{"compound": "CaFeO3", "space_group": "Pnma", "method": "r2SCAN+U", "volume [Å^3/atom]": 10.7}
{"compound": "barium molybdenum technetium oxide (Ba₅Mo₂Tc₂O₁₅)", "space_group": "P6₃mc, No. 186", "method": "r2SCAN+U", "volume [Å^3/atom]": 13.9}
{"compound": "K3Fe4Cl12", "space_group": "P1", "method": "r2SCAN+U+rVV10", "volume [Å^3/atom]": 25.3}
{"compound": "WNCl₂", "space_group": "Cmcm, No. 63", "system": "non-spin-polarized", "method": "r2SCAN+U+rVV10", "volume [Å^3/atom]": 23.8}
{"compound": "ScNbSe4", "space_group": "P2/m", "method": "DFT (r2SCAN)", "volume [Å^3/atom]": 24.7}
{"compound": "KNaLaTaO₅", "space_group": "P4/nmm, No. 129", "method": "DFT (r2SCAN)", "volume [Å^3/atom]": 15.5}
{"compound": "cobalt indium arsenide (Co₄InAs₃)", "space_group": "Imm2, No. 44", "method": "DFT (r2SCAN)", "volume [Å^3/atom]": 14.0}
{"compound": "Ca-Au-In compound Ca₂Au₃In", "space_group": "R3̄m, No. 166", "method": "DFT (r2SCAN)", "volume [Å^3/atom]": 22.1}
{"compound": "rubidium copper cobalt fluoride (Rb₂CuCoF₆)", "space_group": "Cmmm, No. 65", "method": "r2SCAN+U", "volume [Å^3/atom]": 14.0}
{"compound": "K-Li-La-Bi compound K₂LiLaBi₂", "space_group": "P4̄m2, No. 115", "method": "DFT (r2SCAN)", "volume [Å^3/atom]": 38.7}
{"compound": "lead beryllium oxide (PbBeO₂)", "space_group": "P3₁21, No. 152", "method": "r2SCANh", "volume [Å^3/atom]": 12.3}
{"compound": "AlBAs₂", "space_group": "I4̄2d, No. 122", "method": "DFT (r2SCAN)", "volume [Å^3/atom]": 17.9}
{"compound": "strontium europium chloride (SrEu₂Cl₆)", "space_group": "P6̄2m, No. 189", "method": "DFT (r2SCAN)", "volume [Å^3/atom]": 25.1}
{"compound": "tetragonal calcium titanium oxide", "space_group": "I4/mcm, No. 140", "expt.": "volume 11.76 Å³/atom (298 K, diffraction)", "method": "r2SCANh", "volume [Å^3/atom]": 11.1}
{"compound": "LiYB4", "space_group": "Cmmm", "method": "DFT-PBE", "volume [Å^3/atom]": 10.2}
{"compound": "Ca-La-Cu compound Ca₃LaCu", "space_group": "Cmcm, No. 63", "method": "DFT (r2SCAN)", "volume [Å^3/atom]": 36.2}
{"compound": "beta-tantalum oxynitride", "expt.": "volume 10.66 Å³/atom (diffraction)", "method": "hybrid DFT (HSE06)", "volume [Å^3/atom]": 10.6}
{"compound": "Cu₂CdSiS₄", "space_group": "I4̄2m, No. 121", "expt.": "Cu2CdSiS4 (Pmn21): volume 19.24 Å³/atom (diffraction)", "method": "r2SCAN+rVV10", "volume [Å^3/atom]": 18.9}
{"compound": "thallium silver cadmium selenide (TlAgCd₂Se₄)", "space_group": "I4̄2m, No. 121", "method": "DFT-PBEsol", "volume [Å^3/atom]": 28.3}
{"compound": "Ti-Ga compound Ti₄Ga", "space_group": "I4/m, No. 87", "method": "DFT (r2SCAN)", "volume [Å^3/atom]": 16.6}
{"compound": "mercury chromium fluoride (HgCrF₆)", "space_group": "R3̄, No. 148", "expt.": "volume 13.54 Å³/atom (diffraction)", "method": "r2SCAN+rVV10", "volume [Å^3/atom]": 12.9}
{"compound": "potassium hafnium zirconium oxide (K₂HfZr₃O₉)", "space_group": "P2₁/m, No. 11", "method": "DFT (r2SCAN)", "volume [Å^3/atom]": 15.2}
{"compound": "potassium silver selenide (KAgSe)", "space_group": "P4/nmm, No. 129", "expt.": "volume 25.84 Å³/atom (diffraction)", "method": "DFT-PBE", "volume [Å^3/atom]": 26.9}
{"compound": "lutetium tin germanide (Lu₂Sn₃Ge)", "space_group": "Pmma, No. 51", "method": "DFT (r2SCAN)", "volume [Å^3/atom]": 23.8}